Calculated properties

Task: estimate the DFT (PBEsol) result for Au3Si (Pm-3m).
Answer: bulk modulus B 149 GPa

Q: What does hybrid DFT (HSE06) give for Sc2YAlN4 (Cm)?
A: The density is 4.629 g cm⁻³, the mean nearest-neighbour (NN) spacing is 2.095 Å, the a-axis length is 13.44 Å, the b-axis lattice constant is 4.543 Å, the c lattice constant is 9.230 Å and the β (conventional cell) is 90.06 degrees.

Task: estimate the RPA@r2SCAN result for V2Pd (Cmmm).
Answer: total-energy difference E − E(ordered Fmmm) 80.61 meV atom⁻¹

Task: estimate the PBEsol+SOC result for CaFeSb2O6 (R3).
Answer: magnetization M 0.40 Bohr magnetons per atom

Q: What does DFT (r2SCAN) give for KAlSiO4 (I-4) (ε_biax = -1% in the (001) plane)?
A: The V/N is 15.2 Å³/atom.
Measurements on unstrained KAlSiO4 (P63) find a volume of 14.32 Å³/atom (diffraction).

Q: What does DFT (r2SCAN) give for Zr8Co6PdPt (P2/m)?
A: The density is 8.377 g cm⁻³, the mean nearest-neighbour (NN) spacing is 2.753 Å, the a-axis length is 7.952 Å, the b-axis lattice constant is 4.597 Å, the c lattice constant is 7.968 Å and the β (conventional cell) is 109.5 degrees.

Q: What does SCAN give for SrCdYTaO6 (F-43m)?
A: The harmonic average of the effective mass of holes over crystal directions is 0.604 m₀.

Q: What does DFT (PBEsol) give for Zr6FeBi2 (P-62m)?
A: The C33 is 179.7 GPa, the C44 is 71.15 GPa, the isotropic Poisson ratio (VRH) is 0.280, the polycrystalline longitudinal elastic wave velocity vl is 4.679 km s⁻¹, the vt (polycrystal) is 2.587 km s⁻¹ and the Debye temperature from elastic constants is 309.2 K.